DFT results

Ga2AlN2P (C2)
functional: DFT-r2SCAN
volume: 13.8 Å³/atom

IrPd2Sn4 intermetallic (R-3m)
functional: DFT-PBEsol
volume: 20.6 Å³/atom

Ta5Te4 (I4/m)
functional: MACE-MPA-0 (machine-learned potential)
volume: 22.0 Å³/atom

NbMo2 intermetallic (I4/mmm)
functional: DFT-r2SCAN
volume: 16.3 Å³/atom

Fe6CoNi intermetallic (P4/mmm)
functional: EAM (force field)
volume: 11.6 Å³/atom

Co2PdAu5Ni6 (C2)
functional: PET-OMat-S (machine-learned potential)
volume: 13.8 Å³/atom

SnGe2SiC2 (P1)
functional: DFT-r2SCAN
volume: 16.2 Å³/atom

SrVZnF6 (P312)
functional: DFT-PBEsol
volume: 14.3 Å³/atom

calcium chromium nitride (Ca2CrN3) (P-1)
functional: DFT-HSE06
volume: 13.5 Å³/atom
experiment: volume = 13.78 Å³/atom (173 K, diffraction)

Ba2SnGeO6 (P2_1)
functional: DFT-PBEsol
volume: 17.4 Å³/atom

Zr2In intermetallic (P6_3/mmc)
functional: DFT-r2SCAN
volume: 22.4 Å³/atom

scandium zinc carbide (Sc3ZnC) (Cmcm)
functional: DFT-PBEsol
volume: 17.5 Å³/atom

cesium silver iridium chloride (Cs2AgIrCl6) (Fm-3m)
functional: DFT-r2SCAN
volume: 26.6 Å³/atom

AuCu2 intermetallic (I4_1/amd)
functional: DFT-PBEsol
volume: 13.3 Å³/atom

SrCo2GeN (Cmcm)
functional: PET-OMat-S (machine-learned potential)
volume: 14.7 Å³/atom

La4Cu8Ge2Sb5P (I-42m)
functional: MACE-MPA-0 (machine-learned potential)
volume: 20.6 Å³/atom

molybdenum nitride (Mo3N2) (R-3m)
functional: DFT-r2SCAN
volume: 11.2 Å³/atom

Sc6Ge2PTe3 (C2/m)
functional: DFT-r2SCAN
volume: 22.9 Å³/atom

sodium fluorotitanate (Na2TiF6) (P-31m)
functional: PBEsol+U
volume: 13.0 Å³/atom
experiment: Na2TiF6 (P-3m1): volume = 13.93 Å³/atom (diffraction)

francium lithium phosphide (FrLi2P) (Pmmn)
functional: DFT-PBEsol
volume: 24.8 Å³/atom

titanium indium bismuth arsenide (Ti15In6Bi2As) (Fmmm)
functional: DFT-r2SCAN
volume: 18.3 Å³/atom

Bi2Sb4S3Te6 (Cm)
functional: r2SCAN+D3(BJ)
volume: 30.7 Å³/atom

scheelite thulium orthovanadate
functional: DFT-PBEsol
volume: 11.4 Å³/atom
experiment: TmVO4 (I41/amd): volume = 12.66 Å³/atom (diffraction)

Nb10AgAu intermetallic (C2/m)
functional: PET-MAD-S 1.6 (machine-learned potential)
volume: 17.9 Å³/atom